Simulation summary

RuRhGa₂ (P4/mmm, no. 123); LDA (remark: without LO-TO splitting); highest zone-center phonon frequency 266 cm⁻¹
La4P3Sb (Cmmm), on the lattice of Y4P3Sb; PET-OMat-S (machine-learned potential) (remark: without LO-TO splitting); highest zone-center phonon frequency 311 cm⁻¹
ordered Ga₀.₁₂₅Al₀.₈₇₅N (Cmmm, no. 65); PBEsol (remark: without LO-TO splitting); highest zone-center phonon frequency 763 cm⁻¹
ordered CGe₀.₅Si₃.₅ (Imm2, no. 44); PBEsol (remark: without LO-TO splitting); highest zone-center phonon frequency 614 cm⁻¹
GeSb2S2Te2 (R3m), +3.6% shear strain between [11-20] and [0001]; LDA (remark: without LO-TO splitting); highest zone-center phonon frequency 247 cm⁻¹
Sr₃FeCu₂O₆ (C2/m, no. 12), with the lattice vectors of Ca₃FeCu₂O₆; PBEsol (remark: without LO-TO splitting); highest zone-center phonon frequency 614 cm⁻¹
Ba₂PtCu (Amm2, no. 38); MACE-MPA-0 (machine-learned potential) (remark: without LO-TO splitting); highest zone-center phonon frequency 127 cm⁻¹
Ca₂TiGeO₆ (Fm3̄m, no. 225); rigid-ion Morse (force field) (remark: without LO-TO splitting); highest zone-center phonon frequency 973 cm⁻¹
cubic CaSiO3 perovskite (Pm-3m), +2% uniaxial strain along [001], other dimensions held; HSE06 (remark: without LO-TO splitting); highest zone-center phonon frequency 731 cm⁻¹
ordered Ge₀.₁₂₅Si₀.₈₇₅ (Cm, no. 8), (001) in-plane biaxial strain of -2.4%, no out-of-plane cell relaxation; PET-OMAD-S (machine-learned potential) (remark: without LO-TO splitting); highest zone-center phonon frequency 526 cm⁻¹
RbBrF₂ (P6₃/mmc, no. 194); r2SCAN (remark: without LO-TO splitting); highest zone-center phonon frequency 503 cm⁻¹
Cu₂SiS₃ (Cmc2₁, no. 36), under biaxial strain of -3% in the (001) plane; PBE0-1/3 (remark: without LO-TO splitting); highest zone-center phonon frequency 610 cm⁻¹
magnesium sulfide (P4₂/mnm, no. 136); r2SCAN (remark: without LO-TO splitting); highest zone-center phonon frequency 371 cm⁻¹ [expt.: MgS (Fm-3m): highest zone-centre phonon 240 cm⁻¹ (infrared spectroscopy)]
SrCa3S4 (P4/mmm), +1.5% uniaxial strain along [110]; LDA (remark: without LO-TO splitting); highest zone-center phonon frequency 295 cm⁻¹
ordered In₀.₂₅Ga₀.₅Al₀.₂₅As (I4̄2m, no. 121); HSE06 (remark: without LO-TO splitting); highest zone-center phonon frequency 368 cm⁻¹
ZnGe₄O₉ (C2, no. 5); PBEsol (remark: without LO-TO splitting); highest zone-center phonon frequency 898 cm⁻¹
ordered Ge₀.₇Sn₀.₃ (Imm2, no. 44); PBEsol (remark: without LO-TO splitting); highest zone-center phonon frequency 257 cm⁻¹
ordered KTa₀.₅Nb₀.₅O₃ (Imm2, no. 44); r2SCAN (remark: without LO-TO splitting); highest zone-center phonon frequency 915 cm⁻¹
alpha′-gallium(III) sulfide (Cc, no. 9), at p = 4 GPa; PBEsol (remark: without LO-TO splitting); highest zone-center phonon frequency 406 cm⁻¹ [expt.: Ga2S3 (Cc) at ambient pressure: highest zone-centre phonon 407 cm⁻¹ (powder, Raman scattering)]
MgCuP (P6₃mc, no. 186); PBEsol (remark: without LO-TO splitting); highest zone-center phonon frequency 323 cm⁻¹
ordered GaTe₀.₅S₀.₅ (P6₃mc, no. 186), at p = 4 GPa; HSE06+D3 (remark: without LO-TO splitting); highest zone-center phonon frequency 338 cm⁻¹
Nb₂GaSb₃ (P4̄m2, no. 115); HSE06 (remark: without LO-TO splitting); highest zone-center phonon frequency 255 cm⁻¹
ordered K₀.₅Li₀.₅BeBi (P3̄m1, no. 164); PET-MAD-S 1.6 (machine-learned potential) (remark: without LO-TO splitting); highest zone-center phonon frequency 409 cm⁻¹
YPdAs (F4̄3m, no. 216), with the lattice vectors of YPdSb; PBEsol (remark: without LO-TO splitting); highest zone-center phonon frequency 154 cm⁻¹
Rb2ZrF4Cl2 (C2/m); PBEsol (remark: without LO-TO splitting); highest zone-center phonon frequency 553 cm⁻¹
KLa₂NbO₆ (C2/m, no. 12), under biaxial strain of +1.5% in the (010) plane; HSE06 (remark: without LO-TO splitting); highest zone-center phonon frequency 801 cm⁻¹
La2AgCu (P4/mmm); LDA (remark: without LO-TO splitting); highest zone-center phonon frequency 116 cm⁻¹
Ni₅SnSb (P4/mmm, no. 123); HSE06 (remark: without LO-TO splitting); highest zone-center phonon frequency 261 cm⁻¹
ordered In₀.₇₅Al₀.₂₅P₀.₂₅As₀.₇₅ (Pmm2, no. 25), at p = 2 GPa; HSE06 (remark: without LO-TO splitting); highest zone-center phonon frequency 398 cm⁻¹
CdZn2In2O6 (R3m), -3% biaxial strain in the (11-20) plane; SevenNet-0 (machine-learned potential) (remark: without LO-TO splitting); highest zone-center phonon frequency 632 cm⁻¹
SnPb2CGe2 (I-4m2); PBEsol (remark: without LO-TO splitting); highest zone-center phonon frequency 406 cm⁻¹
YAu₂As₂ (P3̄m1, no. 164); PBEsol (remark: without LO-TO splitting); highest zone-center phonon frequency 188 cm⁻¹